With GGA-PBEsol, we obtain for PbSnO2S in I4mm a D(E) averaged from about 0.2 eV below to about 0.2 eV above EF of 0.345 states/eV per atom.
With rev-vdW-DF2, we obtain for rosiaite-type lead metaantimonate (+2.4% biaxial strain in (10-10), no Poisson relaxation) an average electron effective mass of 0.38 m₀.
Calculations on CdHgS2 in P-6m2 with rev-vdW-DF2 yield an average volume per atom of 28.3 A^3/atom.
Calculations on GeSi7C8 in Pm with PET-OMAD-S+D3(BJ) (machine-learned potential) yield an isotropic shear modulus μ (Hill approximation) of 174.0 GPa, an E_VRH of 411.4 GPa, an isotropic Poisson ratio (VRH) of 0.182, a hardness (Vickers, empirical estimate) of 26.28 GPa, a longitudinal wave speed cL in a polycrystal of 11.05 km/s and a transverse sound velocity vt of the polycrystalline aggregate of 6.893 km/s.
Calculations on BaMnSb2 in I4/mmm with GGA-PBEsol (remark: not the ground state) yield a magnetization M of 1.05 μB per atom.
With PW91, we obtain for magnesium telluride in F-43m (at a pressure of 3 GPa) a theoretical minimum direct band gap of 2.651 eV. When MgTe (F-43m) at ambient pressure is measured, the band gap is 3.5 eV (quoted in the Experimental column of Table 1).
With MACE-MPA-0 (machine-learned potential), we obtain for La2FeScO6 in P4/mmm (remark: without LO-TO splitting) a highest Γ-point phonon frequency of 664 1/cm.
With r²SCAN, we obtain for dicobalt silicide in P6_3/mmc a ρ of 7.813 g/cc, a mean nearest-neighbor separation of 2.287 Å, a unit cell dimension a of 3.851 Å, a unit-cell edge length c of 4.830 Å and an average distance from the Co site to the atoms in its nearest-neighbour shell of 2.475 Å. In the lab, Co2Si (α (orthorhombic), Pnma) shows a density of 7.42 g/cm³.
Calculations on K2HgAs in P6_3/mmc with PET-MAD-S 1.6 (machine-learned potential) yield a bulk modulus K of 20 GPa.
Calculations on Zn4SeS3 in P-43m with PBEsol+D3(BJ) yield a bulk modulus K of 81 GPa.
Calculations on HfNiGe in F-43m (under biaxial strain of -2% in the (001) plane) with GGA-PBE (remark: without LO-TO splitting) yield a highest Γ-point phonon frequency of 252 1/cm.
With GGA-PBE, we obtain for In2GaAs3 in I-4m2 (under biaxial strain of -1.6% in the (001) plane) an average volume per atom of 27.1 A^3/atom.
With SevenNet-0+D3(BJ) (machine-learned potential), we obtain for CdHgSTe in P3m1 (uniaxial strain ∥ [0001]: -0.5%) a lowest optical phonon frequency at Γ (imaginary shown as negative) of 22.43 1/cm.
With GGA-PBEsol, we obtain for PtRuGeSi in Pmc2_1 (remark: doubtful) a D(E) averaged from about 0.2 eV below to about 0.2 eV above EF of 0.119 states/eV per atom.
With GGA-PBE, we obtain for PdNi9Al2 in P4/mmm (under biaxial strain of -2% in the (001) plane) a unit cell dimension a of 3.528 Å, a unit-cell edge length c of 10.98 Å, a ρ of 8.364 g/cc, a mean nearest-neighbor separation of 2.495 Å, a min. Al–1NN distance of 2.495 Å and a longest Al–X distance (X = first-shell neighbor) of 2.522 Å.
Calculations on BiAsSb6Se12 in Pm (+1% biaxial strain in the (001) plane) with PBE+D3(BJ) yield an average volume per atom of 26.3 A^3/atom.
Calculations on lutetium scandate in R3m with GGA-PBEsol yield a bulk modulus K of 170 GPa.
Calculations on WS3 in P6/mmm with GGA-PBE yield a second-order elastic constant C33 of 198.5 GPa, a second-order elastic constant C44 of 18.05 GPa, an isotropic Poisson ratio (VRH) of 0.272, a longitudinal wave speed cL in a polycrystal of 5.501 km/s, a transverse sound velocity vt of the polycrystalline aggregate of 3.080 km/s and a Debye characteristic temperature from elastic data of 336.1 K.
Calculations on KLaRu2O6 in Amm2 with GGA-PBEsol yield a bulk modulus K of 170 GPa.
Calculations on lead sulfide in Fm-3m (at the lattice parameters of PbSe) with GW (G₀W₀@PBE) yield a theoretical minimum direct band gap of 1.059 eV. As measured, unstrained PbS (rocksalt, Fm-3m) has a smallest direct gap of 0.41 eV (300 K).
Calculations on AlB7P8 in Imm2 with PET-MAD-S 1.6+D3(BJ) (machine-learned potential) (remark: doubtful: it relaxed to a cell whose proportions differ from the given one's by over 8%) yield a lowest optical phonon frequency at Γ (imaginary shown as negative) of -236.5 1/cm.
Calculations on silver indium selenide in R-3m with PET-OMat-S (machine-learned potential) yield an average volume per atom of 23.0 A^3/atom. Experimentally, AgInSe2 (I-42d) has a volume of 27.00 Å³/atom (diffraction).
With PBE+U, we obtain for Ni2BO3F in Pnma a theoretical E_CBM − E_VBM over the mesh k-points only (may exceed the true Eg, taken as 0 if below 0.1 eV) of 3.44 eV.
Calculations on Nb2WRuO8 in Cmm2 (+2% biaxial strain in (001), no Poisson relaxation) with GGA-PBE yield a strain energy Es of 14.97 meV per atom and a mean biaxial stress (tension positive) of 10.40 GPa.
Calculations on ScCo3C in Pm-3m with GGA-PBEsol yield a longitudinal wave speed cL in a polycrystal of 7.219 km/s, a transverse sound velocity vt of the polycrystalline aggregate of 3.861 km/s and a Debye characteristic temperature from elastic data of 583.8 K.
Calculations on Al5InAs3P3 in P1 (uniaxial strain ∥ [100]: +2.4%) with GGA-PBEsol yield a longest In–X distance (X = first-shell neighbor) of 2.622 Å and an average lateral strain of -0.618 %.
With GGA-PBEsol, we obtain for rock-salt zirconium nitride in Fm-3m an average volume per atom of 11.7 A^3/atom. Experiment gives it a volume of 11.99 Å³/atom (diffraction).
Calculations on HfZrTi2O8 in Cmm2 (uniaxial [100] strain of +1%, laterally clamped) with HSE yield a theoretical band gap of 3.88 eV.
Calculations on TaMoGe2Si2 in Amm2 with GGA-PBE yield an average volume per atom of 15.1 A^3/atom.
With GGA-PBE, we obtain for Ge5HfN8 in F-43m a theoretical band gap of 1.42 eV.
Calculations on MnNiP in P-62m (under biaxial strain of +2.4% in the (10-10) plane) with DFT-LDA yield a theoretical band gap of 0.00 eV.
Calculations on CoAuNi2Si4 in Pm with SevenNet-l3i5 (machine-learned potential) yield a bulk modulus K of 164 GPa.